{"formula": "CaO8Pt4", "sg": "R-3m", "xc": "r²SCAN", "ΔEf [eV atom⁻¹]": -0.84}
{"formula": "RuIrNi2Cu8", "sg": "I4/mmm", "xc": "HSE06", "calculated E_gap [eV]": 0.00}
{"formula": "Co2Pt", "sg": "P-3m1", "xc": "PBEsol", "bulk modulus B [GPa]": 250}
{"formula": "GePdZr", "sg": "P63mc", "xc": "LDA", "calculated E_gap [eV]": 0.00}
{"formula": "ZrAg3", "sg": "Pm-3m", "case": "on the lattice of VAg3", "xc": "TM", "electronic density of states near the Fermi level (within about 0.2 eV) [states/eV per atom]": 1.395, "mean Fermi velocity ⟨vF⟩ [10⁵ m/s]": 2.561}
{"formula": "BaSbO3", "sg": "C2/m", "measured": "BaSbO3 (breathing-distorted cubic perovskite, Fm-3m): smallest direct gap = 2.54 eV (powder, 300 K, diffuse reflectance spectroscopy)", "xc": "HSE06", "calculated direct gap Eg,dir [eV]": 2.718}
{"formula": "AsInK", "sg": "C2/m", "xc": "TM", "remark": "doubtful", "electron effective mass m* [m_e]": 0.18}
{"formula": "Y2CuZn4Ga3", "sg": "P-4m2", "case": "+2% biaxial strain in the (100) plane", "xc": "HSE06", "electronic density of states near the Fermi level (within about 0.2 eV) [states/eV per atom]": 0.311, "energy difference ΔE with respect to the unstrained lattice [meV/atom]": 7.077, "mean biaxial stress (tension positive) [GPa]": 2.745}
{"formula": "ordered FeGa0.2Al0.8", "sg": "P4/mmm", "xc": "PBEsol", "lattice constant a [Å]": 2.849, "c-axis length [Å]": 14.22, "theoretical density [g/cm^3]": 6.571, "average nearest-neighbor distance [Å]": 2.461}
{"formula": "Ca2Cu2ZnO2S2", "sg": "I4/mmm", "case": "-1.5% biaxial strain in the (100) plane", "xc": "HSE06", "calculated direct gap Eg,dir [eV]": 2.616}
{"formula": "AgCuNi4", "sg": "Amm2", "xc": "PET-OMat-S (machine-learned potential)", "bulk modulus B [GPa]": 159}
{"formula": "ordered Sc0.4In0.4Al0.2N", "sg": "R3m", "xc": "r²SCAN", "hole effective mass (harmonic mean over directions) [m_e]": 0.584}
{"formula": "CuLa3S7Zr", "sg": "P63", "case": "+2.4% biaxial (10-10) strain at constant perpendicular cell length", "xc": "r²SCAN", "calculated E_gap [eV]": 2.17}
{"formula": "Al4LuNb2", "sg": "I4/mmm", "xc": "r²SCAN", "calculated E_gap [eV]": 0.00}
{"formula": "FeCoSi", "sg": "Pnma", "case": "at 7.5 GPa", "xc": "PBEsol", "electronic density of states near the Fermi level (within about 0.4 eV) [states/eV per atom]": 1.140, "spin polarization near the Fermi level [%]": -13.98, "largest atomic spin magnetic moment [μB]": 0.475}
{"formula": "Fe3CoNi8", "sg": "Cmmm", "case": "+1.5% biaxial strain in the (001) plane", "xc": "r2SCAN+rVV10", "magnetic moment [μ_B/atom]": 1.38}
{"formula": "Al4As4B3P3", "sg": "R3m", "xc": "AK13", "hole effective mass (harmonic mean over directions) [m_e]": 0.356}
{"formula": "Nb2O6Sr", "sg": "P-31m", "xc": "SevenNet-0 (machine-learned potential)", "polycrystalline shear modulus in the Voigt-Reuss-Hill approximation [GPa]": 34.50, "VRH-averaged elastic modulus E [GPa]": 91.25, "elastic constant C11 [GPa]": 182.8, "elastic constant C12 [GPa]": 99.77, "elastic constant C13 [GPa]": 52.18, "elastic constant C33 [GPa]": 84.91}
{"formula": "N2O2Pt", "sg": "R-3m", "case": "[1-100] axis strained by +2.4%, remaining dimensions unchanged", "xc": "r2SCAN+D3(BJ)", "median optical transition energy [eV]": 5.107, "energy difference ΔE with respect to the unstrained lattice [meV/atom]": 4.415, "applied uniaxial stress (σ > 0 for tension) [GPa]": 5.022}
{"formula": "Y4Hf2As5P", "sg": "Cm", "xc": "MACE-MPA-0 (machine-learned potential)", "cell volume per atom [Å³ per atom]": 22.5}
{"formula": "2H-Se2Ta", "case": "uniaxial strain ε = +2.4% along [1-100]", "xc": "r2SCAN+D3(BJ)", "electronic density of states near the Fermi level (within about 0.2 eV) [states/eV per atom]": 0.788, "energy difference ΔE with respect to the unstrained lattice [meV/atom]": 5.725, "applied uniaxial stress (σ > 0 for tension) [GPa]": 3.492}
{"formula": "AuBiSr", "sg": "P63/mmc", "measured": "volume = 28.80 Å³/atom (diffraction)", "xc": "LDA", "cell volume per atom [Å³ per atom]": 27.9}
{"formula": "rock-salt BaO", "sg": "Fm-3m", "case": "under +1.5% shear between [001] and [110]", "measured": "unstrained BaO (phase not stated): electron mass = 0.86 m_e (500 to 700 K, polaron, Hall mobility)", "xc": "PBEsol", "remark": "doubtful", "electron effective mass m* [m_e]": 0.49}
{"formula": "CsIO3", "sg": "R3m", "measured": "volume = 20.37 Å³/atom (296 K, diffraction)", "xc": "PBEsol+D3(BJ)", "cell volume per atom [Å³ per atom]": 18.5}
{"formula": "CGaV2", "sg": "R-3m", "xc": "HSE06", "lowest zone-centre optic mode frequency (negative when imaginary) [cm-1]": 129.8}
{"formula": "hexagonal Mn3Sn", "sg": "P63/mmc", "measured": "ordered moment = 3 μB (hexagonal, AB-stacked breathing kagome, for Mn, neutron diffraction)", "xc": "r2SCAN+rVV10", "electronic density of states near the Fermi level (within about 0.2 eV) [states/eV per atom]": 0.771, "spin polarization near the Fermi level [%]": -51.24, "largest atomic spin magnetic moment [μB]": 3.779}
{"formula": "Ag3CuRu2", "sg": "Amm2", "case": "(001) plane strained biaxially by +0.75%", "xc": "LDA", "electronic density of states near the Fermi level (within about 0.2 eV) [states/eV per atom]": 1.379, "largest atomic spin magnetic moment [μB]": 0.001}
{"formula": "Cs3AuGe4", "sg": "Pmmn", "xc": "HSE06", "calculated E_gap [eV]": 1.39}
{"formula": "PdAuSn4", "sg": "P4/mmm", "xc": "PBEsol", "remark": "without LO-TO splitting", "highest phonon wavenumber at q = 0 (without LO–TO splitting) [cm-1]": 155}
{"formula": "Y2S2Se", "sg": "Imm2", "xc": "HSE06", "energy per atom referenced to the Immm atomic arrangement [meV/atom]": 33.21}
{"formula": "SeOCl2", "sg": "P21/m", "xc": "HSE06+D3(BJ)", "calculated direct gap Eg,dir [eV]": 4.443, "median optical transition energy [eV]": 8.362}
{"formula": "C5H4N2O2", "sg": "P21/m", "case": "pressure: 2 GPa", "measured": "C5H4N2O2 (P21/m) at ambient pressure: volume = 10.17 Å³/atom (293 K, diffraction)", "xc": "HSE06+D3(BJ)", "cell volume per atom [Å³ per atom]": 8.8}